{"compound": "CaBi3", "space_group": "Pm-3m", "method": "LDA (VWN)", "remark": "doubtful", "density of states within about 0.2 eV of the Fermi level [states/eV per atom]": 0.453, "mean Fermi velocity [10⁵ m/s]": 9.667}
{"compound": "CoB", "space_group": "P63/mmc", "method": "PBEsol", "density [g/cm³]": 7.284, "mean distance to the nearest neighbour [Å]": 1.955, "lattice constant a [Å]": 3.129, "lattice constant c [Å]": 3.750, "mean distance from the Co site to its 6 nearest neighbours [Å]": 2.035, "experiment": "CoB (Pnma): density = 7.25 g/cm³ (291 K)"}
{"compound": "Li2NiP2O7", "space_group": "Imma", "method": "PBE", "volume [Å³/atom]": 12}
{"compound": "Co3Ag", "space_group": "Pmmm", "method": "EAM (force field)", "volume [Å³/atom]": 13}
{"compound": "Al4Te2SeS", "space_group": "P3m1", "system": "+2% uniaxial strain along [1-100], other dimensions held", "method": "HSE06@PBE", "calculated band gap [eV]": 1.5}
{"compound": "In2PbP2", "space_group": "Cmcm", "method": "PBEsol", "calculated band gap [eV]": 0.0}
{"compound": "Cd6SSe5", "space_group": "P3m1", "method": "PET-OMat-S+D3(BJ) (machine-learned potential)", "volume [Å³/atom]": 28}
{"compound": "Mn3ZnN", "space_group": "Pm-3m", "method": "PBE", "net magnetic moment [μB/atom]": 0.8}
{"compound": "beta-Sn3N4", "method": "PBE", "remark": "doubtful: the gap is so narrow that the bands may be inverted", "hole mass (harmonic mean over directions) [m_e]": 2.599}
{"compound": "WP2", "space_group": "I4/mmm", "method": "LDA", "formation energy [eV/atom]": -0.1}
{"compound": "WMo3O12", "space_group": "Pm", "system": "+3% isotropic strain within the (001) plane", "method": "rev-vdW-DF2", "longest distance from Mo to its first shell of neighbours [Å]": 2.252, "strain normal to the (001) plane [%]": -4.175}
{"compound": "Hf2ZrTiO8", "space_group": "P-42m", "system": "-1% isotropic strain within the (001) plane", "method": "LDA", "strain normal to the (001) plane [%]": 0.689}
{"compound": "cristobalite-type BAsO4", "space_group": "I-4", "system": "-0.75% biaxial strain in the (110) plane", "method": "PBEsol", "lowest optical phonon at the zone centre (negative if imaginary) [cm⁻¹]": 204.0, "mean electronic relative permittivity": 3.110, "long-wavelength refractive index (mean over directions)": 1.763, "experiment": "unstrained BAsO4 (tetragonal, I-4): refractive index = 1.68 (at 589 nm)"}
{"compound": "ZrSnS4", "system": "nanosheet, uniaxial strain of +0.8% in the sheet plane, transverse to the shortest primitive vector", "method": "rev-vdW-DF2", "ionization energy [eV]": 6.7}
{"compound": "TaNbAsP", "space_group": "Pmm2", "system": "+1.5% isotropic strain within the (001) plane", "method": "r2SCAN", "volume [Å³/atom]": 17}
{"compound": "NaFeW2O8", "space_group": "P2/c", "method": "PBE+U", "net magnetic moment [μB/atom]": 0.0}
{"compound": "diamond cubic Sn", "method": "rev-vdW-DF2", "shear modulus (Hill average) [GPa]": 19.82, "Young's modulus (Hill average) [GPa]": 49.65, "elastic constant C11 [GPa]": 52.07, "elastic constant C12 [GPa]": 24.16, "elastic constant C44 [GPa]": 25.07, "Poisson's ratio (Hill average)": 0.253, "experiment": "C11 = 69 GPa (gray tin, 300 K), C12 = 29.3 GPa (gray tin, 300 K), C44 = 36.2 GPa (gray tin); Sn (I41/amd): Poisson's ratio = 0.34 (polycrystal, rolled); Sn (tetragonal (white tin), I41/amd): Young's modulus = 53 GPa; Sn (β (tetragonal), I41/amd): shear modulus = 20.6 GPa"}
{"compound": "Ta3NbS8", "system": "nanosheet", "method": "PET-MAD-S 1.6 (machine-learned potential)", "remark": "without LO-TO splitting", "highest zone-center phonon frequency [cm-1]": 362}
{"compound": "3R-MoSSe", "method": "LDA (VWN)", "calculated smallest direct gap [eV]": 1.669}
{"compound": "ilmenite-type SnMnO3", "method": "PBEsol", "remark": "not the ground state", "density [g/cm³]": 6.149, "mean distance to the nearest neighbour [Å]": 2.065, "lattice constant a [Å]": 5.376, "lattice constant c [Å]": 14.35, "mean distance from the Sn site to its 6 nearest neighbours [Å]": 2.097, "experiment": "a = 5.359, c = 14.505 Å (diffraction)"}
{"compound": "ScIn2GaN4", "space_group": "Cm", "method": "PET-OMAD-S (machine-learned potential)", "volume [Å³/atom]": 14}
{"compound": "1T-HfS2", "space_group": "P-3m1", "system": "+2% uniaxial strain along [1-100]", "method": "PBE+D3(BJ)", "static dielectric constant": 31, "experiment": "unstrained HfS2 (CdI2 type, P-3m1): static permittivity = 20.5 (in the basal plane, 298 K, from oscillator fit to reflectance, infrared reflectance)"}
{"compound": "Ba2Mn2Bi2O", "space_group": "P63/mmc", "method": "PBEsol", "remark": "not the ground state", "density of states within about 0.4 eV of the Fermi level [states/eV per atom]": 0.406, "spin polarisation near the Fermi level [%]": -27.17, "largest spin moment on one atom [μB]": 3.505}
{"compound": "AlGa5P6", "space_group": "Cm", "system": "+2% isotropic strain within the (100) plane", "method": "GLLB-SC", "calculated band gap [eV]": 2.1}
{"compound": "GeSi4C5", "space_group": "I-4m2", "system": "+2.4% uniaxial strain parallel to [110]", "method": "PBEsol", "remark": "doubtful", "hole mass (harmonic mean over directions) [m_e]": 0.458}
{"compound": "wurtzite ZnSe", "space_group": "P63mc", "method": "PBE", "volume [Å³/atom]": 24, "experiment": "volume = 22.39 Å³/atom (diffraction)"}
{"compound": "ZrSn3S8", "system": "nanosheet", "method": "LDA", "mean electron effective mass [m_e]": 0.36}
{"compound": "MnFeCoNi", "space_group": "P2/m", "system": "-2.25% isotropic strain within the (001) plane", "method": "PBE", "volume [Å³/atom]": 11}
{"compound": "SrSnZr2O6", "space_group": "P4/mmm", "method": "GW (G₀W₀@PBE)", "calculated band gap [eV]": 3.8}
{"compound": "Ti6CN5", "space_group": "P2/m", "method": "WC", "density of states within about 0.4 eV of the Fermi level [states/eV per atom]": 0.381}
{"compound": "CuAu-ordered Ga2PAs", "space_group": "P-4m2", "system": "+0.5% uniaxial strain parallel to [001]", "method": "PBE", "volume [Å³/atom]": 23}
{"compound": "BaMgC2O6", "space_group": "R-3m", "system": "+1.5% biaxial strain in the (10-10) plane", "method": "PET-OMAD-S (machine-learned potential)", "energy relative to the unstrained cell [meV/atom]": 2.312, "mean in-plane stress, positive in tension [GPa]": 1.979}